[HSE06] Nb5CN4 in R-3m, no. 166, at 15 GPa: calculated band gap = 0.00 eV
[PBEsol] Sc3HfAg4 in I4/mmm, I4/mmm order with 42% unlike pairs: D(E) averaged from about 0.4 eV below to about 0.4 eV above EF = 1.074 states/eV per atom, energy difference ΔE with respect to the P4/mmm ordered configuration = 2.855 meV atom⁻¹
[r2SCAN] In2SnSTe2 in P3m1, no. 156: crystal density = 6.128 g/cm³, average nearest-neighbor distance ⟨dNN⟩ = 2.963 angstrom, lattice parameter along the a axis = 4.328 angstrom, lattice parameter c = 10.62 angstrom, average distance from the Sn site to its 6 nearest neighbors = 3.049 angstrom
[PET-OMat-S (machine-learned potential)] Ti5Co4Ag in P4/mmm, no. 123, uniaxial strain ε = +1% along [110]: volume = 14.1 Å^3/atom
[SCAN] Sr4WSnO8 in P4/mmm, no. 123: formation energy = -2.69 eV atom⁻¹
[HSE06+D3] C28H32ZnO9 in C2, no. 5, using the C28H32CdO9 cell parameters: calculated minimum vertical band gap = 3.780 eV
[PET-OMat-S (machine-learned potential)] VMoN2 in P-6m2, no. 187: volume = 9.4 Å^3/atom
[r2SCAN] Sr2Au2InGa5 in C2, no. 5: crystal density = 7.833 g/cm³, average nearest-neighbor distance ⟨dNN⟩ = 2.757 angstrom, lattice parameter along the a axis = 6.191 angstrom, unit-cell edge length b = 11.34 angstrom, lattice parameter c = 6.235 angstrom, angle between the a and c axes of the conventional cell = 90.03 degrees
[r2SCAN] La4SnAsTe2 in P2/m, no. 10: lattice parameter along the a axis = 7.890 angstrom, unit-cell edge length b = 4.554 angstrom, lattice parameter c = 7.962 angstrom, crystal density = 6.178 g/cm³, average nearest-neighbor distance ⟨dNN⟩ = 3.177 angstrom, angle between the a and c axes of the conventional cell = 109.3 degrees
[HSEsol] Sc2Rh4ZnAl in R-3m, no. 166: D(E) averaged from about 0.2 eV below to about 0.2 eV above EF = 0.253 states/eV per atom
[HSE06] CuIn2BiSe2 in I-4m2, no. 119: volume = 29.0 Å^3/atom
[sX-LDA] Ga2TeS in R3m, no. 160: effective mass of electrons = 0.19 m₀
[LDA] C10H10O2S2 in C2/c, no. 15: calculated minimum vertical band gap = 3.679 eV
[HSE06] MgS in P3m1, no. 156: calculated minimum vertical band gap = 4.523 eV
[r²SCAN+SOC] LaPd5Al4 in P4/mmm, no. 123: D(E) averaged from about 0.2 eV below to about 0.2 eV above EF = 0.335 states/eV per atom
[v2-sregTM] Zr3Ni4Si3Ge in Imm2, -2% biaxial strain in the (001) plane: D(E) averaged from about 0.4 eV below to about 0.4 eV above EF = 0.400 states/eV per atom
[vdW-DF] Hf4ZrS8Te2 in C2/m, no. 12 (remark: doubtful: it includes the strain energy of another functional's geometry): formation energy = -1.66 eV atom⁻¹
[r2SCAN] 27H-SiC: volume = 10.3 Å^3/atom [measured: SiC (R3m): volume = 10.33 Å³/atom (diffraction)]
[LDA] CdPb3Se2Te2 in R3m, no. 160 (remark: doubtful: it includes the strain energy of another functional's geometry): formation energy = -0.44 eV atom⁻¹
[PBEsol] RbPbRhF6 in F-43m, no. 216, at 6 GPa: effective mass of electrons = 0.88 m₀
[r2SCAN] Y2InGaAl3N7 in Cm (remark: doubtful): hole effective mass mh* harmonically averaged over directions = 4.904 m₀
[PET-OMat-S (machine-learned potential)] PdP2 in Pa-3, no. 205, using the NiP2 cell parameters: aggregate compressional wave velocity VP = 8.049 km/s, polycrystalline transverse sound velocity = 4.024 km/s, θD from elastic constants = 563.7 K
[vdW-DF-cx] cubic SnTe: reflectivity at 589 nm = 72.58 %, optical constant n at 589 nm = 3.292, optical constant k at λ = 589 nm = 5.441, optical constant n at 193 nm = 1.506, optical constant k at λ = 193 nm = 2.074 [measured: refractive index = 6.5]
[HSE06] CsH5P2O8 in P-1, no. 2, +3% (100) biaxial strain, out-of-plane dimension fixed: calculated minimum vertical band gap = 7.505 eV
[r2SCAN] NbAlN in P4/nmm, no. 129: volume = 12.2 Å^3/atom
[MACE-MPA-0 (machine-learned potential)] Ca2Ir4InGe3 in P-4m2: lowest zone-center optical phonon frequency (negative if imaginary) = 41.65 cm⁻¹
[r2SCAN] Eu2InBi5 in I4/mmm, no. 139 (remark: not the ground state): C13 = 42.04 GPa, C33 = 50.89 GPa, C44 = 20.90 GPa, largest on-site spin moment = 6.905 μB, Poisson's ratio (Hill) = 0.377, aggregate compressional wave velocity VP = 2.513 km/s
[PBEsol] CrZn3 in I4/mmm, spins alternating (110) planes: crystal density = 7.648 g/cm³, average nearest-neighbor distance ⟨dNN⟩ = 2.620 angstrom
[PBEsol+SOC] Al5NAs2Sb2 in Cm: calculated band gap = 0.00 eV
[HSE06] LiSr4TaNb2O12 in I4/mmm, no. 139: volume = 13.0 Å^3/atom
[r2SCAN] ZrNi4Zn2Ge in P4/mmm, no. 123: volume = 12.9 Å^3/atom
[PET-OMat-S (machine-learned potential)] Dy2S2Te in I4/mmm, no. 139: C11 = 71.83 GPa, C12 = 39.06 GPa, C13 = 18.79 GPa, C33 = 82.54 GPa, C44 = -30.76 GPa